DFT results

Zr₅CoSb₃ (zirconium cobalt antimonide) (space group P6₃/mcm) by PBE -> ΔEf -0.68 eV atom⁻¹
orthorhombic ScLaO₃, +2% biaxial strain in the (001) plane by PBEsol -> volume 13.4 Å^3/atom; vs measured: unstrained ScLaO3 (Pnma): volume = 13.31 Å³/atom (diffraction)
L11 CuNi, +1.5% uniaxial strain along [0001] by PET-OMat-S (machine-learned potential) -> energy difference ΔE with respect to the unstrained lattice 2.115 meV atom⁻¹, axial stress under uniaxial loading (tensile positive) 4.040 GPa
intermetallic TaW₃Mo₃ (space group Cm) by SevenNet-0 (machine-learned potential) -> K0 265 GPa